C2H10As2N2O4 (C2/c): theory against experiment

Volume: measured: 9.85 Å³/atom (100 K, diffraction); 9.94 Å³/atom (293 K, diffraction) | calculated: r²SCAN+rVV10 9.64 Å³/atom